Simulation summary

compound & space group & case & lab value & functional & remark & result \\
\hline
Hf$_{2}$Ni$_{2}$Sn & Pmn2$_{1}$ & - & - & r2SCAN & - & D$_{calc}$ 11.04 g/cc; formation energy ΔE$_{cp}$ relative to the most competing phases 118 meV atom⁻¹; cohesive energy per atom 5.55 eV atom⁻¹; N(E$_{F}$) 0.28 per eV per atom \\
La2MgPd2 & P4/mbm & - & - & r2SCAN & - & magnetization M 0.00 μ_B/atom \\
HfIrBe & P$\bar{6}$2m & - & - & PBEsol & - & D$_{calc}$ 15.18 g/cc; N(E$_{F}$) 0.47 per eV per atom \\
CeZr$_{4}$N$_{5}$ & R$\bar{3}$m & - & - & r2SCAN & - & formation enthalpy -1.91 eV atom⁻¹ \\
lead tin fluoride & P2$_{1}$ & - & PbSnF4 (tetragonal, P4/nmm): density 6.57 g/cm³ (X-ray density) & r2SCAN & - & D$_{calc}$ 6.55 g/cc; cohesive energy per atom 4.06 eV atom⁻¹ \\
Pd$_{2}$BrCl$_{3}$ & P1 & - & - & r2SCAN+rVV10 & - & calculated smallest direct gap 1.19 eV \\
PbTiF$_{6}$ & Fm$\bar{3}$m & - & - & r2SCAN & - & D$_{calc}$ 3.79 g/cc; cohesive energy per atom 4.86 eV atom⁻¹ \\
RbAuBr$_{3}$ & C2/m & - & - & r2SCAN & - & D$_{calc}$ 5.08 g/cc; formation energy ΔE$_{cp}$ relative to the most competing phases -9 meV atom⁻¹; cohesive energy per atom 2.62 eV atom⁻¹ \\
CsAuIBr$_{2}$ & I4/mmm & - & - & HSE06 & - & calculated smallest direct gap 0.97 eV \\
2H beta-gallium selenide & - & - & smallest direct gap 1.97 eV (powder, diffuse reflectance) & HSE06 & - & calculated smallest direct gap 1.88 eV \\
β-lead tellurite & - & - & - & r2SCAN & - & formation enthalpy -1.22 eV atom⁻¹ \\
Ba$_{3}$CrS$_{5}$ & P6$_{3}$/mcm & - & - & r2SCAN & - & average volume per atom 24.9 Å³/atom \\
Sr$_{2}$Mn$_{5}$Sb$_{4}$F$_{2}$ & P$\bar{4}$m2 & - & - & r2SCAN & the magnetic order is undecided & largest atom-resolved magnetic moment 4.35 μB; net magnetization 0.19 T; energy gain of the FM state over the most stable alternative spin configuration -304 meV per magnetic atom \\
Tl$_{2}$HgTe$_{4}$ & I$\bar{4}$2d & ISPIN = 1 & - & r2SCAN+rVV10 & - & D$_{calc}$ 7.54 g/cc; cohesive energy per atom 2.37 eV atom⁻¹; N(E$_{F}$) 0.022 per eV per atom \\
LaO & R-3m & - & - & PBE & - & D$_{calc}$ 5.16 g/cc; formation energy ΔE$_{cp}$ relative to the most competing phases 130 meV atom⁻¹; cohesive energy per atom 6.40 eV atom⁻¹; N(E$_{F}$) 0.74 per eV per atom \\
K$_{2}$GeO$_{2}$F$_{2}$ & I4/mmm & - & - & r2SCAN+rVV10 & - & magnetization M 0.00 μ_B/atom \\
Cs5GdO4 & I-4 & - & - & PBE & - & largest atom-resolved magnetic moment 6.75 μB; net magnetization 0.28 T; energy gain of the FM state over the most stable alternative spin configuration 0.0 meV per magnetic atom \\
CuFeO(AsO$_{4}$) & C2/c & - & - & a study of an altermagnet's splitting in HSE06 (with r2SCAN's k-mesh correction) & from a coarse k-mesh & average altermagnetic spin splitting (HSE06) 0.083 eV \\
KNaSe & P$\bar{6}$2m & - & - & r2SCAN+rVV10 & - & magnetization M 0.00 μ_B/atom \\
Mn$_{2}$VF$_{6}$ & P$\bar{3}$1m & - & - & r2SCAN+U & - & D$_{calc}$ 4.02 g/cc; formation energy ΔE$_{cp}$ relative to the most competing phases 38 meV atom⁻¹ \\
K$_{2}$CoPdF$_{6}$ & P$\bar{1}$ & - & - & r2SCAN+U & - & formation enthalpy -2.37 eV atom⁻¹ \\
Rb$_{2}$AcUSe$_{4}$ & R$\bar{3}$m & - & - & PBE & - & largest atom-resolved magnetic moment 2.62 μB; net magnetization 0.13 T; abs((N_↑ − N_↓)/(N_↑ + N_↓)) at E$_{F}$ 100 %; energy gain of the FM state over the most stable alternative spin configuration 0.0 meV per magnetic atom \\
CsNaTe & P4/nmm & - & - & r2SCAN & - & average volume per atom 40.7 Å³/atom \\
AgTi$_3$N & Cmcm & - & - & r2SCAN & - & D$_{calc}$ 6.19 g/cc; cohesive energy per atom 5.18 eV atom⁻¹; N(E$_{F}$) 0.776 per eV per atom \\